First-principles data

Sn2GeSi (P3m1)
functional: HSE06
remark: doubtful: the step to a band edge, which was taken from another method's bands, may not hold here
computed VBM–CBM gap: 0.00 eV

PdMg2 (P6222), on the lattice of Mg2Cu
functional: PBEsol
mean nearest-neighbour distance: 2.671 Å
average distance from the Pd site to its 10 nearest neighbors: 2.684 Å

AlCu2Ag2 (R3m)
functional: r2SCAN
computed VBM–CBM gap: 0.00 eV

VTi2CN2 (P-3m1)
functional: SCAN
remark: doubtful
DOS within ~0.2 eV of EF: 0.456 states/eV per atom

MnMgK2F6 (P4/mmm)
functional: r2SCAN
magnetic moment: 0.00 μ_B/atom

1T-HfS2 (P-3m1)
functional: HSE06@PBE
computed VBM–CBM gap: 1.75 eV
lab value: band gap = 1.96 eV (1T octahedral layered)

BaSrF4 (P4/mmm), +2% biaxial strain in the (100) plane
functional: HSE06
computed VBM–CBM gap: 8.30 eV

Zn2PCl (P3m1)
functional: LDA
average volume per atom: 21.0 Å3/atom

Sr3ZrHfTiO9 (Amm2), at 10 GPa
functional: PBEsol
computed smallest direct gap: 2.987 eV

MnMg3O4 (Pm-3m), +2% biaxial strain in the (001) plane
functional: PBEsol
crystallographic density Dx: 4.016 g/cc
mean nearest-neighbour distance: 2.098 Å
shortest center-to-vertex distance in the Mg coordination polyhedron: 2.098 Å
d_max from Mg to its first coordination shell: 2.174 Å
(001) out-of-plane strain: -1.539 %

NiBaOSe (Cmcm), +1% uniaxial strain along [100], other dimensions held
functional: PBE
DOS within ~0.2 eV of EF: 0.687 states/eV per atom
E_strain: 0.513 meV per atom
tension-positive uniaxial stress: 1.042 GPa

GeSi6C (Pm), +3% biaxial strain in the (010) plane
functional: LDA
remark: doubtful
DOS within ~0.2 eV of EF: 0.119 states/eV per atom